Computed values

Formula & Symmetry & System & Method & V/N [Å^3/atom] & measured \\
\hline
La₄N₂S₃ & C2/c & +3% strain applied along the [010] axis & PET-MAD-S 1.6 (machine-learned potential) & 23.9 & - \\
CdZn₂S₂Se & R3m & - & DFT (PBEsol) & 21.9 & - \\
Sc₃InBi₂O₄ & Amm2 & - & DFT (PBEsol) & 17.5 & - \\
Zr₂InN MAX phase & - & - & PET-OMAD-S (machine-learned potential) & 17.0 & - \\
Zn₂GaPN₄ & I4̄ & biaxial ε_∥ = +3%, (001) plane & r2SCAN+D4 & 10.7 & - \\
rocksalt AlN & - & biaxial ε_∥ = -2%, (110) plane & DFT (PBEsol) & 8.0 & unstrained AlN (P63mc): volume 10.43 Å³/atom (diffraction) \\
Ti₂PtLiIn₂ & P6̄m2 & - & rSCAN & 17.4 & - \\
Mg2CdZn2Te5 & R3m & - & HISS & 31.7 & - \\